DFT results

B1WC run on NiAs-type BaO [#194] finished: volume per atom = 20 A^3/atom
ωB97X run on wurtzite MgSe [#186], under uniaxial strain of +1.5% in the [1-100] direction finished: volume per atom = 27 A^3/atom
r2SCAN run on Be4KSb3 [#123] finished: volume per atom = 22 A^3/atom
SCAN run on Pt7Sc [#225] finished: volume per atom = 15 A^3/atom
LDA run on Ga2Cs2As2O [#12] finished: volume per atom = 25 A^3/atom
PBEsol run on ZnCu2SnTe3Se [Cm] finished: volume per atom = 27 A^3/atom
vdW-DF3-opt1 run on V4C3 [#65] finished: volume per atom = 10 A^3/atom
r2SCAN run on ZnCuPt2 [#25] finished: volume per atom = 14 A^3/atom
PET-MAD-S 1.6 (machine-learned potential) run on Al2Se3 [#9], -1% (001) biaxial strain finished: volume per atom = 25 A^3/atom [experimental value: unstrained Al2Se3 (Cc): volume = 24.63 Å³/atom (diffraction)]
WC run on zinc-blende CdO, at p = 6 GPa finished: volume per atom = 15 A^3/atom [experimental value: CdO (Fm-3m) at ambient pressure: volume = 12.94 Å³/atom (diffraction)]
r2SCAN+D3(BJ) run on Zr3S2Se4 [#164], -1% (0001) biaxial strain finished: volume per atom = 24 A^3/atom
PET-MAD-S 1.6+D3(BJ) (machine-learned potential) run on MoW3S3Se5 [#156], at p = 3 GPa finished: volume per atom = 18 A^3/atom
r2SCAN+SOC run on Zr4B2SbS [#187] finished: volume per atom = 18 A^3/atom
r2SCAN+D3(BJ)-ATM run on CdZnHgSe3 [#9], under uniaxial strain of +1% in the [010] direction finished: volume per atom = 27 A^3/atom
r2SCAN run on SnAg2MgS4 [#121] finished: volume per atom = 24 A^3/atom
LDA run on Cr3VB2 [#42] finished: volume per atom = 9 A^3/atom